formula  space group  system  method  remark  result  experimental value
orthorhombic Y3ScSi3  Cmcm  -  DFT (r2SCAN)  -  formation energy -0.8 eV/atom  -
BaNi4O8  R-3m  -  spin-polarised G₀W₀@HSE06 (with r²SCAN+U's spin-orbit coupling added)  -  splitting of the conduction edge between the spins by G0W0 from HSE06 with spin-orbit coupling 0.00 eV; band gap by G0W0 from HSE06 with spin-orbit coupling 2.01 eV; margin from the conduction edge up to the lowest empty d level by G0W0 from HSE06 with spin-orbit coupling 0.00 eV  -
PtMoTe4  P-1  -  r²SCAN+rVV10  -  volume 26 Å³/atom  -
tetragonal PrCo2As2  I4/mmm  compare: mixture  PBEsol against the same mixture  -  energy in PBEsol above the mixture of its competing phases -54 meV per atom  -
AgV2O5  P21/c  -  r²SCAN+U  -  density 4.86 g/cm³; energy above competing phases 5 meV/atom  -
LaTiCuSi  Pmmm  no spin  DFT (r2SCAN)  -  volume 20 Å³/atom  -
tetragonal Bi2O3 (bismuth(III) oxide)  I4/m  spin-restricted  DFT (r2SCAN)  -  formation energy -1.1 eV/atom  Bi2O3 (P21/c): formation enthalpy = -573.9 kJ/mol, or -1.19 eV/atom
Cu2GeO4  I41/a  -  HSE06+D3  -  largest atomic moment 0.74 μB; magnetisation 0.00 T; lead of parallel spins over the best other order -22 meV per magnetic atom  Cu2GeO4 (I41/amd): ordered moment = 0.89 μB (for Cu, 2 K, neutron powder diffraction)
InReS3  P-1  -  r²SCAN+rVV10  -  computed band gap 0.5 eV  -
rhombohedral NiSi9  R-3m  -  DFT (r2SCAN)  -  density 2.85 g/cm³; energy above competing phases 14 meV/atom; cohesive energy 4.76 eV/atom; states at Fermi level 0.07 per eV per atom  -
tetragonal Mn2Co4AlSi  P4/mmm  -  DFT (r2SCAN)  -  shear modulus 129 GPa; Young's modulus 322 GPa  -
hexagonal Li2CrNbO4  P63/mmc  -  DFT (r2SCAN)  -  largest atomic moment 2.38 μB; magnetisation 0.00 T; lead of parallel spins over the best other order -64 meV per magnetic atom  -
Zn2Co3MoS8  P-43m  -  DFT (r2SCAN)  -  volume 16 Å³/atom  -
monoclinic Bi2MnHfS6  P21/c  -  r²SCAN+rVV10  -  computed least direct gap 1.30 eV  -
Mn5PdPt4  P4/m  -  DFT (r2SCAN)  -  bulk modulus 173 GPa  -
tetragonal Ba3Ni2O6  I4/mmm  -  DFT (r2SCAN)  -  bulk modulus 103 GPa  -
VPd2Ge3  Pmc21  no spin  DFT (r2SCAN)  -  density 8.65 g/cm³; cohesive energy 4.43 eV/atom; states at Fermi level 0.407 per eV per atom  -
Mo4Tc6O27  P-3m1  -  r²SCAN+U  -  magnetic moment 0.1 μB/atom  -
orthorhombic Co3MnSe4  Pmn21  -  r²SCAN+rVV10  -  density 5.21 g/cm³; energy above competing phases 53 meV/atom; cohesive energy 4.06 eV/atom  -
monoclinic Ba2SrGe2  Pm  spin-restricted  DFT (r2SCAN)  -  formation energy -0.6 eV/atom  -
orthorhombic Y2Cu5Bi  Pmm2  spin-restricted  DFT (r2SCAN)  -  density 7.82 g/cm³; cohesive energy 4.07 eV/atom; states at Fermi level 0.484 per eV per atom  -
tetragonal Ti2AuGa  I4/mmm  -  DFT (r2SCAN)  the magnetic order is undecided  magnetic moment 0.5 μB/atom  -
rhombohedral Ca2Pd2O5  R-3m  -  DFT (r2SCAN)  -  density 5.04 g/cm³; energy above competing phases 293 meV/atom; cohesive energy 4.48 eV/atom; states at Fermi level 0.44 per eV per atom  -
rhombohedral MgNb  R-3m  -  DFT (r2SCAN)  -  volume 19 Å³/atom  -